Simulation summary

InN in F-43m, +2.4% uniaxial strain along [111] by MS0 → V/N 15.9 Å³ per atom; vs experiment: unstrained InN (P63mc): volume = 15.39 Å³/atom (diffraction)
GeSi3 in R3m, -1.6% biaxial strain in the (0001) plane by GGA-PBEsol → V/N 20.1 Å³ per atom
TiCu2Si in F-43m by GGA-PBEsol → V/N 12.8 Å³ per atom
Nb6RhPt in Pm-3 by r²SCAN → V/N 17.1 Å³ per atom
NbAl in P4/nmm by OFR2 → V/N 17.0 Å³ per atom
Rb2NbSeCl5 in I4mm, at 4 GPa by r²SCAN → V/N 25.0 Å³ per atom
Cu3SbS4 in P-43m by PET-OMAD-S (machine-learned potential) → V/N 19.0 Å³ per atom; vs experiment: Cu3SbS4 (I-42m): volume = 19.55 Å³/atom (diffraction)
Ti4SiC3 in Pm-3m by PET-MAD-S 1.6 (machine-learned potential) → V/N 11.7 Å³ per atom